VCoSi in P-62m, neutral V-on-Co antisite, 27-atom cell
functional: LDA
density of states within about 0.4 eV of the Fermi energy: 1.006 states/eV per atom
total magnetization of the cell: 0.001 Bohr magnetons
largest on-site spin moment: 0.002 Bohr magnetons

ordered W₀.₅Mo₀.₅ in R3, neutral Mo vacancy (VMo) (12-fold site), 32-atom cell
functional: LDA
density of states within about 0.4 eV of the Fermi energy: 0.621 states/eV per atom

Pt₆PdSn in P4/mmm
functional: r²SCAN+D3(BJ)+SOC
density of states within about 0.4 eV of the Fermi energy: 0.904 states/eV per atom

ordered TaWS₃.₅Te₀.₅ in P1, neutral S vacancy (VS) (site 2 of 7), 24-atom cell
functional: rVV10
remark: doubtful: it relaxed to a cell whose proportions differ from the given one's by over 8%
density of states within about 0.4 eV of the Fermi energy: 0.500 states/eV per atom

Sc₄Sb₃Te in Cmmm, neutral B in an interstitial position (Bᵢ), 32-atom cell
functional: TM
density of states within about 0.4 eV of the Fermi energy: 0.387 states/eV per atom

NbCo₄Al in F-43m, vanadium on the Nb site, 1 in 4
functional: PBEsol
density of states within about 0.4 eV of the Fermi energy: 1.263 states/eV per atom
largest on-site spin moment: 0.459 Bohr magnetons

Ag₄SnBi in F-43m
functional: HSE06
density of states within about 0.4 eV of the Fermi energy: 0.302 states/eV per atom

BaPt₂Zn₂ in I4/mmm
functional: r²SCAN+SOC
density of states within about 0.4 eV of the Fermi energy: 0.369 states/eV per atom

ScMn₂Al₅ in I4/mmm, neutral antisite Al on the Sc sublattice (AlSc), 32-atom cell
functional: WC
density of states within about 0.4 eV of the Fermi energy: 0.549 states/eV per atom
spin polarization near E_F: -19.15 %
total magnetization of the cell: 19.88 Bohr magnetons
largest on-site spin moment: 2.523 Bohr magnetons

TaMnB₄ in P6/mmm
functional: r2SCAN
density of states within about 0.4 eV of the Fermi energy: 0.243 states/eV per atom
largest on-site spin moment: 2.584 Bohr magnetons

ScCoCuSn in F-43m, neutral Cu vacancy (VCu), 32-atom cell
functional: PBEsol
remark: doubtful: the cells may differ in a second way, such as a distortion that only some of them made, so their differences needn't come from the stated change
density of states within about 0.4 eV of the Fermi energy: 0.743 states/eV per atom

PdSe₂ in Pa-3, Sb on the Pd site (SbPd), 1 in 8
functional: TASK
density of states within about 0.4 eV of the Fermi energy: 0.510 states/eV per atom

CoPt₃ in I4/mmm
functional: HSE06
density of states within about 0.4 eV of the Fermi energy: 0.643 states/eV per atom
spin polarization near E_F: -42.83 %
largest on-site spin moment: 2.457 Bohr magnetons
experiment: CoPt3 (Pm-3m): ordered moment 1.64 μB (for Co, polarized neutron diffraction)

Ti₂C in I4₁/amd, Ge on the C site (GeC), 1 in 8
functional: LDA
density of states within about 0.4 eV of the Fermi energy: 0.646 states/eV per atom

ordered YIr₂Ge₁.₅Si₀.₅ in P-4m2
functional: r2SCAN
density of states within about 0.4 eV of the Fermi energy: 0.447 states/eV per atom

NbMo₃S₇Se in Cm, neutral Mo vacancy (VMo) (next to 6 S), 24-atom cell
functional: HSE06+D3(BJ)
remark: doubtful: the cell, or its vacuum, may be too small for this result
density of states within about 0.4 eV of the Fermi energy: 0.046 states/eV per atom

Y₂RhPt₅ in Pbam, neutral Rh vacancy (VRh), 32-atom cell
functional: r2SCAN
density of states within about 0.4 eV of the Fermi energy: 0.706 states/eV per atom

Y8P3S4 in C2/m, neutral S vacancy (site 3 of 3), 30-atom cell
functional: HSE06
density of states within about 0.4 eV of the Fermi energy: 0.351 states/eV per atom

Ti₂In₅ in P4/mbm, Nb on the In site (NbIn) (site 2 of 2), 5% Nb
functional: PBEsol
density of states within about 0.4 eV of the Fermi energy: 0.718 states/eV per atom

RuB₂ in Pmmn, Sb on the Ru site (SbRu), 25% Sb
functional: r2SCAN
density of states within about 0.4 eV of the Fermi energy: 0.311 states/eV per atom

Be12Fe in I4/mmm, neutral Fe vacancy, 52-atom cell
functional: WC
density of states within about 0.4 eV of the Fermi energy: 0.179 states/eV per atom

AgInSe₂ in R-3m, Bi on the Se site (BiSe), 1 in 26
functional: v2-sregTM
density of states within about 0.4 eV of the Fermi energy: 0.283 states/eV per atom

Sc₆PtP₂Se₃ in P-1
functional: HSE06
density of states within about 0.4 eV of the Fermi energy: 0.381 states/eV per atom

HfCu2 in I4/mmm, Nb substituting for Hf, 1 in 9
functional: AM05
density of states within about 0.4 eV of the Fermi energy: 0.467 states/eV per atom